DFT results

[PBEsol] monoclinic AlGa4InN6 [Cm], +1% (010) biaxial strain: CBM effective mass = 0.16 m_e
[SevenNet-0 (machine-learned potential)] hexagonal CuSiZn [P-62m]: G_Hill = 7.67 GPa, VRH Young's modulus = 22.51 GPa, elastic stiffness coefficient c11 = 131.4 GPa, elastic stiffness coefficient c12 = 113.1 GPa, elastic stiffness coefficient c13 = 97.76 GPa, elastic stiffness coefficient c33 = 138.7 GPa
[r2SCAN] rock-salt cadmium sulphide: atomic volume = 20.4 A^3/atom [lab value: CdS (F-43m): volume = 24.81 Å³/atom (diffraction)]
[PBEsol] baddeleyite-type titania [P21/c], -0.5% (010) biaxial strain: length of lattice vector a = 4.763 Å, length of lattice vector b = 4.890 Å, c-axis lattice parameter = 4.980 Å, theoretical density = 4.645 g/cm^3, average distance from each atom to its closest neighbor = 1.921 Å, shortest Ti–X distance (X in the first shell) = 1.880 Å [lab value: unstrained TiO2 (akaogiite, P21/c): density = 4.72 g/cm³]
[PBE] monoclinic N3VZr2 [C2/m]: mean density of states in a window of roughly ±0.4 eV centred on EF = 0.390 states/eV per atom, maximum local spin moment = 1.687 Bohr magnetons
[revTPSS] monoclinic GeO8Si3 [C2/m]: calculated lowest direct bandgap = 3.813 eV
[PBE] Li2PbMoSe4 [Pmm2], at 2 GPa: calculated energy gap = 0.00 eV
[WC] trigonal AlAsIn2P2 [P3m1]: calculated energy gap = 0.40 eV